DFT results

HfWN₂ (#156) by PBEsol (remark: doubtful: it includes the strain energy of another functional's geometry) → formation energy from the elements -1.15 eV/atom
BaSr₂MgGe₂O₈ (#164), -1.5% isotropic strain within the (0001) plane by SevenNet-l3i5 (machine-learned potential) → volume per atom 14.1 A^3/atom
Ta₂O₅ (#65), -1% isotropic strain within the (100) plane by PBE → unit-cell edge length a 3.898 Å, cell parameter along the b axis 13.02 Å, lattice parameter c 3.852 Å, mass per unit volume 7.509 g cm⁻³, mean nearest-neighbor separation 1.942 Å, shortest O–neighbor distance in the first coordination shell 1.908 Å [measured: unstrained Ta2O5 (rhombic): density 8.2 g/cm³]
MgZnSi₂O₆ (#15) by PBEsol → computed direct band gap 4.168 eV
Hf₅TiN₆ (#164) by LDA (remark: doubtful: it includes the strain energy of another functional's geometry) → formation energy from the elements -2.09 eV/atom
BaCa₂S₃ (#164) by PET-OMat-S (machine-learned potential) → volume per atom 26.6 A^3/atom
Hg₇S₄Se₃ (#160) by Stillinger-Weber (force field) → elastic stiffness constant C44 19.49 GPa, Poisson's ratio (Hill) 0.341, longitudinal wave velocity of the polycrystalline aggregate 3.354 km s⁻¹, polycrystalline transverse sound velocity 1.649 km s⁻¹, Debye temperature from elastic constants 185.2 K
HfGeO₄ (#47) by PBE → bulk modulus B0 199 GPa [measured: HfGeO4 (I41/a): bulk modulus 242 GPa (high-pressure angle-dispersive powder X-ray diffraction)]
Au₂PdInSn₄ (#31), external pressure of 0.5 GPa by PBE → computed band gap Eg 0.00 eV
Ga₃PAs₂ (#156), +0.75% isotropic strain within the (0001) plane by HSE06@PBE (remark: doubtful: the k-mesh, or the interpolation on it, may be too coarse) → computed band gap Eg 1.19 eV
ZrMoCoSi2 (I-4m2) by PBEsol → unit-cell edge length a 3.745 Å, lattice parameter c 10.61 Å, mass per unit volume 6.749 g cm⁻³, mean nearest-neighbor separation 2.459 Å, shortest Zr–neighbor distance in the first coordination shell 2.887 Å, longest Zr bond length in the first coordination shell 3.246 Å
AuVO₂ (#166), uniaxial strain ∥ [0001]: +2.25% by PBE+D3(BJ) → volume per atom 13.6 A^3/atom
NaLiZr4O8 (F-43m) by PBEsol → density of states within about 0.4 eV of the Fermi energy 0.261 states/eV per atom
ordered GaTe₀.₅Se₀.₅, isolated sheet, +0.5% equibiaxial in-plane strain by PET-OMat-S (machine-learned potential) → lowest optical phonon frequency at Γ (imaginary shown as negative) 46.83 cm^-1
SrNaIn₂ (#225), uniaxial ε_[110] = -2.4%, ε⊥ = 0 by PBE → lowest optical phonon frequency at Γ (imaginary shown as negative) 55.28 cm^-1
RuCoNiSi₆ (#156), uniaxial strain ∥ [0001]: -0.75% by PBE → unit-cell edge length a 3.849 Å, lattice parameter c 9.620 Å, mass per unit volume 5.210 g cm⁻³, mean nearest-neighbor separation 2.331 Å, shortest Ru–neighbor distance in the first coordination shell 2.401 Å, longest Ru bond length in the first coordination shell 2.512 Å
ordered Sc₀.₆In₀.₄N (#139), -3% isotropic strain within the (001) plane by PBE0 → computed band gap Eg 1.92 eV
CaCdF₄ (#123), -0.8% isotropic strain within the (100) plane by MS2 → CBM effective mass 0.50 m₀
Mg2ZrSiO6 (R3) by MACE-MPA-0 (machine-learned potential) → volume per atom 10.3 A^3/atom
Y₄PSe₃ (#221) by PBE → mass per unit volume 5.479 g cm⁻³, mean nearest-neighbor separation 2.869 Å, unit-cell edge length a 5.738 Å, average distance from the Se site to its 6 nearest neighbors 2.869 Å
thortveitite-type In₂Si₂O₇, +1% isotropic strain within the (001) plane by PBE → CBM effective mass 0.33 m₀
Na₆Cr₂O₇ (#7) by PBE+U → highest spin moment of any atom 2.000 μ_B
ordered Zr₀.₂₅Ti₀.₇₅Si₂ (#25) by PBEsol → formation energy from the elements -0.69 eV/atom
MnFeCo₃Ni₃ (#115), ε_biax = +2% in the (001) plane, all other strains zero by MEAM (force field) → strain energy Es 11.02 meV per atom, mean in-plane stress σ∥ (positive = tensile) 7.462 GPa
VSSe, isolated sheet, using the MoSSe cell parameters by PBEsol → work function Φ 5.70 eV
GeSc₂Se₂Te₂ (#119) by r²SCAN → CBM effective mass 0.38 m₀
CdZnS2 (P3m1), +3% biaxial strain in the (0001) plane by HSE06 → computed band gap Eg 2.54 eV
NaSb₃O₉ (#191), +1% isotropic strain within the (0001) plane by PET-OMat-S (machine-learned potential) → strain energy Es 3.073 meV per atom, mean in-plane stress σ∥ (positive = tensile) 3.273 GPa
NaCdFeF₆ (#150) by PBE+U → formation energy from the elements -2.72 eV/atom
InAl₆Sb₇ (#160) by RPBE → volume per atom 32.0 A^3/atom
Mo₃ReS₈ (#25), -1% isotropic strain within the (010) plane by GFN1-xTB (tight binding) (remark: doubtful: it relaxed to a cell whose proportions differ from the given one's by over 8%) → density of states within about 0.4 eV of the Fermi energy 0.228 states/eV per atom, strain energy Es 2.053 meV per atom, mean in-plane stress σ∥ (positive = tensile) -1.828 GPa
TiZr₂NbSi₄ (#47) by PET-MAD-S 1.6 (machine-learned potential) → formation energy from the elements -0.46 eV/atom